Computed values

SnTi2S6 (tin titanium sulfide) (space group P-3m1) by PBE+D3(BJ) -> volume 19.7 Å³ per atom
L10 PdHg by GGA-PBE -> volume 18.1 Å³ per atom [lab value: volume = 16.95 Å³/atom (diffraction)]
CuGaSeTe (space group I2_12_12_1) by GGA-PBEsol -> volume 24.1 Å³ per atom
PbSnS3 (lead tin sulfide) (space group R3m) by rev-vdW-DF2 -> volume 24.5 Å³ per atom
YNiSi3 (yttrium nickel silicide) (space group Cmmm) by LAK -> volume 16.5 Å³ per atom [lab value: YNiSi3 (Amm2): volume = 16.59 Å³/atom (diffraction)]
rock-salt ZrC (space group Fm-3m) by revPBE -> volume 13.2 Å³ per atom [lab value: volume = 12.98 Å³/atom (298 K, diffraction)]
monoclinic copper germanium sulphide, -1% isotropic strain within the (001) plane by GGA-PBEsol -> volume 17.7 Å³ per atom
Li8SrCaB4O12 (space group P2/m) by GGA-PBE -> volume 10.6 Å³ per atom
ordered Sn0.25Si0.75O2 (space group Cmmm) by GGA-PBEsol -> volume 8.9 Å³ per atom
fcc copper, uniaxial strain ∥ [111]: +2% by PBE+rVV10L -> volume 11.9 Å³ per atom [lab value: unstrained Cu (Fm-3m): volume = 11.81 Å³/atom (diffraction)]
SrTi2ZrO6 (strontium titanium zirconium oxide) (space group P4/mmm), at 8 gigapascals by MACE-MPA-0 (machine-learned potential) -> volume 11.4 Å³ per atom
molybdenum (Mo) (space group I4/mmm) by LDA -> volume 15.3 Å³ per atom [lab value: Mo (Im-3m): volume = 15.59 Å³/atom (diffraction)]
Cd2As3I (space group C2/c), +1.5% biaxial strain in the (001) plane by PET-OMat-S (machine-learned potential) -> volume 28.8 Å³ per atom [lab value: unstrained Cd2As3I (C2/c): volume = 26.35 Å³/atom (diffraction)]
Mg2Zn4SSe5 (space group P3m1), -0.8% isotropic strain within the (0001) plane by LDA -> volume 22.7 Å³ per atom
zincblende indium monoantimonide by SevenNet-0+D3(BJ) (machine-learned potential) -> volume 35.1 Å³ per atom [lab value: volume = 33.98 Å³/atom (diffraction)]
Ga3V3P8 (gallium vanadium phosphide) (space group P-6) by GGA-PBEsol -> volume 19.6 Å³ per atom
AgCuAl2Se4 (silver copper aluminum selenide) (space group I-4) by GGA-PBEsol -> volume 22.7 Å³ per atom
TaW (space group P2/m) by PET-OMAD-S (machine-learned potential) -> volume 16.6 Å³ per atom
Ta2AuPd intermetallic (space group Pmmm) by GGA-PBE -> volume 17.0 Å³ per atom
VSnS4 (vanadium tin sulfide) (space group P-3m1) by LDA -> volume 18.8 Å³ per atom
BaAlSiH (space group P3m1), +3% isotropic strain within the (10-10) plane by GGA-PBEsol -> volume 21.3 Å³ per atom
NbNiGe2Si2 (space group C2) by r²SCAN -> volume 14.8 Å³ per atom
ordered In1.5Ga0.5O3 (space group R-3), R-3-type order, 50% pairs of dissimilar atoms by GGA-PBEsol -> volume 12.0 Å³ per atom
Lu3InGaN5 (lutetium indium gallium nitride) (space group R3m) by r2SCAN+rVV10 -> volume 12.3 Å³ per atom
Ag2Cu3Se4 (space group P-43m) by GGA-PBEsol -> volume 21.0 Å³ per atom
CuGaCl4 (copper gallium chloride) (space group Cmmm), at 6 gigapascals by MACE-MPA-0 (machine-learned potential) -> volume 19.4 Å³ per atom [lab value: CuGaCl4 (P-42c) at ambient pressure: volume = 24.90 Å³/atom (288 K, diffraction)]
spinel FeNi2S4, -1.5% isotropic strain within the (110) plane by PET-MAD-S 1.6 (machine-learned potential) -> volume 14.2 Å³ per atom [lab value: unstrained FeNi2S4 (Fd-3m): volume = 15.14 Å³/atom (diffraction)]
Ni3O2 (nickel oxide) (space group R-3m) by GGA-PBE -> volume 11.5 Å³ per atom
ZrTa3Nb4N8 (zirconium tantalum niobium nitride) (space group P3m1), -0.75% isotropic strain within the (0001) plane by PET-OMAD-S (machine-learned potential) -> volume 10.5 Å³ per atom
Fe3Co intermetallic (space group R-3m) by GGA-PBE -> volume 10.8 Å³ per atom
Ta3Cu intermetallic (space group Pm-3m) by PET-OMat-S (machine-learned potential) -> volume 16.9 Å³ per atom
InGaO3 (indium gallium oxide) (space group R3c), -1.5% isotropic strain within the (11-20) plane by PW91 -> volume 11.4 Å³ per atom [lab value: unstrained InGaO3 (P63/mmc): volume = 11.42 Å³/atom (diffraction)]